Within r²SCAN, Ni5GaP [P4/mmm] is found to have an energy of formation of -0.4 eV/atom. Within r²SCAN, cubic antiperovskite lithium oxychloride is found to have an energy of formation of -2.0 eV/atom. Within r²SCAN+D4, hexafluoroethane (C2F6) [C2/m] is found to have an energy of formation of -1.8 eV/atom. Within r²SCAN, double perovskite lanthanum magnesium titanate (treated as non-magnetic) is found to have an energy of formation of -3.6 eV/atom. Within r²SCAN, CoNiSi [Pnma] is found to have an energy of formation of -0.4 eV/atom. Ta3V7Si6 [P-62m] was studied in r²SCAN, where its energy of formation equals -0.6 eV/atom. Y4ZrN5 [I4/m] was studied in r²SCAN, where its energy of formation equals -2.0 eV/atom. Within HSE, Ca3FeRhO6 [R-3c] is found to have an energy of formation of -2.3 eV/atom. Cs2LiGaF6 [P-3m1] was studied in r²SCAN, where its energy of formation equals -3.1 eV/atom. Within r²SCAN, CuMnTeO6 [Pc] is found to have an energy of formation of -1.3 eV/atom. Within r²SCAN+U, CuMn2(PO4)2 [P-1] is found to have an energy of formation of -2.2 eV/atom. Th2TiAl3 [R-3m] was studied in revTPSS, where its energy of formation equals -0.4 eV/atom. Within r²SCAN+rVV10, RaF2 [Fm-3m] is found to have an energy of formation of -4.1 eV/atom. Within r²SCAN+U, thulium cobaltite (TmCoO3) [Pnma] is found to have an energy of formation of -2.7 eV/atom. K2ZrGe2O7 [C2/c] was studied in r²SCAN, where its energy of formation equals -2.4 eV/atom. Rh2Al5 [P63/mmc] was studied in r²SCAN, where its energy of formation equals -0.8 eV/atom. Within r²SCAN, TaRu2 [Pnma] is found to have an energy of formation of -0.3 eV/atom. Within r²SCAN, Bi2SiO5 [Cmc21] is found to have an energy of formation of -2.0 eV/atom. Within r²SCAN, Sc2Al [P63/mmc] is found to have an energy of formation of -0.4 eV/atom. Within r²SCAN+rVV10, zirconium nitride iodide (ZrNI) [R-3m] is found to have an energy of formation of -1.7 eV/atom. Within r²SCAN, Zr5Si3H [P63/mcm] is found to have an energy of formation of -0.8 eV/atom. Within r²SCAN, Nb5Te [Cmmm] is found to have an energy of formation of -0.1 eV/atom. Bi3Ru3O11 [Pn-3] was studied in r²SCAN, where its energy of formation equals -1.2 eV/atom. VTe4 [P4/mcc] was studied in r²SCAN+rVV10, where its energy of formation equals -0.2 eV/atom. orthorhombic lanthanum dititanate [Cmc21] was studied in r²SCAN, where its energy of formation equals -3.6 eV/atom. Within r²SCAN+rVV10, 1T-ZrTe2 [P-3m1] is found to have an energy of formation of -1.1 eV/atom. Experiment gives it a formation enthalpy of -294.1 kJ/mol (powder, 298.15 K, fluorine combustion calorimetry). Within r²SCAN, RaMn2Sb2 [I4/mmm] is found to have an energy of formation of -0.7 eV/atom. Within r²SCAN+rVV10, CaSnF6 [R-3] is found to have an energy of formation of -3.4 eV/atom. Ti8O13 [C2/m] was studied in r²SCAN, where its energy of formation equals -3.2 eV/atom. Within r²SCAN+rVV10, AgBiSBr2 [Cmcm] is found to have an energy of formation of -0.6 eV/atom. Co8H [R-3m] was studied in r²SCAN, where its energy of formation equals 0.0 eV/atom. Ca2HfO4 [Pbam] was studied in r²SCAN, where its energy of formation equals -3.5 eV/atom.